Calculated properties

ditantalum pentoxide (Pmmn), (010) facet, t_film = 13.1 Å
functional: LDA
computed band gap: 0.9 eV
expt.: bulk Ta2O5 (phase not stated): band gap 3.9 eV

orthorhombic nickel monogermanide (Pnma), (001) facet, t_film = 8.6 Å
functional: r²SCAN
surface energy γ: 1.6 J/m^2

cadmium manganese telluride Cd2Mn3Te5 (Cm), substitutional indium impurity at the manganese site (In_Mn) (site 3 of 3), substitution level 1/9
functional: GGA-PBEsol
remark: not the ground state
total magnetic moment per cell: 39 μ_B
maximum site-projected spin moment: 4.291 μ_B

zinc-blende ZnS (F-43m), (110) surface, 11.4 Å film
functional: GGA-PBE
CBM depth below vacuum: 3.6 eV
expt.: electron affinity 3.8 eV ((110) face, photoemission ionisation energy minus band gap)

tantalum molybdenum oxide Ta2Mo2O11 (R-3m), freestanding sheet, 1-layer slab
functional: GGA-PBE
computed E_g^dir: 2.678 eV

tetragonal rutile vanadium(IV) oxide, (100) facet, t_film = 9.1 Å
functional: PBE+U
remark: doubtful
WF: 5.5 eV
expt.: VO2 (P21/c): work function 4.81 eV

Au4Al5Ga3 (P-43m)
functional: MACE-MPA-0 (machine-learned potential)
polycrystalline transverse sound velocity: 1.927 km s⁻¹
θ_D from elastic constants: 242.1 K

ZnPtAs2 (R3m), (11-20) surface, 4.0 Å film
functional: GGA-PBE
remark: doubtful: it includes the strain energy of another functional's geometry
surface energy γ: 0.3 J/m^2